Simulation summary

compound  space group  functional  remark  enthalpy of formation [eV atom⁻¹]  experimental value
Cu$_2$SiSe$_3$  Cc, monoclinic  DFT (r2SCAN)  -  -0.4  -
GaPt$_2$Mg  I4/mmm, tetragonal  DFT (r2SCAN)  -  -0.8  -
Sn$_2$Pb$_3$S$_3$Se$_2$  R3m, rhombohedral  hybrid DFT (HSE06)  -  -0.5  -
HfCu$_2$MgTe$_4$  I$\bar{4}$2m, tetragonal  optB86b-vdW  doubtful: it includes the strain energy of another functional's geometry  -0.4  -
LaMn2Sb2  P-3m1  DFT (PBEsol)  -  -0.3  -
GaAgFr$_2$F$_6$  Fm$\bar{3}$m, cubic  DFT (PBEsol)  -  -2.4  -
VP  Cmcm, orthorhombic  hybrid DFT (HSE06)  -  -0.7  VP (P63/mmc): formation enthalpy = -255.2 kJ/mol (298 K, relative to red phosphorus)
ZnGaHf  Imma, orthorhombic  DFT (r2SCAN)  -  -0.4  -
YLaInSn  F-43m  DFT (PBEsol)  -  -0.6  -
Ca3ZnAg2  P4/mmm  hybrid DFT (HSE06)  -  -0.2  -
Pb$_7$C$_3$  Imm2, orthorhombic  r2SCAN+rVV10+SOC  -  1.0  -
AgNiTi$_4$  P4/mmm, tetragonal  r2SCAN+rVV10  -  -0.2  -
SrCuNiP2  I-4m2  DFT (r2SCAN)  -  -0.7  -
Cd$_2$MgBe$_3$Se$_6$  C2, monoclinic  DFT (r2SCAN)  -  -0.9  -
NbHfP  P$\bar{6}$2m, hexagonal  BEEF-vdW  -  -0.9  -
BeCd$_4$Se$_2$Te$_3$  Imm2, orthorhombic  DFT (r2SCAN)  -  -0.6  -
HgZn4STe4  R3m  PET-MAD-S 1.6 (machine-learned potential)  -  -0.5  -
MoNaLiO$_4$  I$\bar{4}$, tetragonal  r2SCAN+D3(BJ)  -  -2.2  -
MoLa$_3$O$_6$  R$\bar{3}$, rhombohedral  DFT (r2SCAN)  not the ground state  -3.2  -
Nb3IrPt2  P4/mmm  vdW-DF2  -  -0.6  -
NiHfSi  P4/nmm, tetragonal  RPA@r2SCAN  -  -0.7  -
A15 PtV$_3$  -  PET-OMat-S (machine-learned potential)  -  -0.4  -
PbAgCl$_3$  Pm, monoclinic  DFT (r2SCAN)  -  -1.0  -
HgCd$_2$LaSi  I4mm, tetragonal  DFT (r2SCAN)  -  -0.4  -
W$_2$Ca$_3$As$_6$  I4/mmm, tetragonal  MS0  doubtful: it includes the strain energy of another functional's geometry  -0.4  -
AgS$_2$  Cc, monoclinic  DFT (r2SCAN)  -  0.0  -
Co$_5$Zr  F$\bar{4}$3m, cubic  DFT (r2SCAN)  -  -0.1  -
V5Pt3  P-4m2  DFT (r2SCAN)  -  -0.5  -
Na$_2$Cs$_2$SeTe  P4mm, tetragonal  PET-OMat-S (machine-learned potential)  -  -1.1  -
TeSbI  P3m1, trigonal  PET-MAD-S 1.6+D3(BJ) (machine-learned potential)  -  -0.4  TeSbI (C2/m): formation enthalpy = -55.9 kJ/mol (at 298 K, by electromotive force measurements)
SrRh2P2  P3221  PET-MAD-S 1.6 (machine-learned potential)  -  -1.1  -
HgNaCsF$_6$  P312, trigonal  WC  doubtful: it includes the strain energy of another functional's geometry  -1.7  -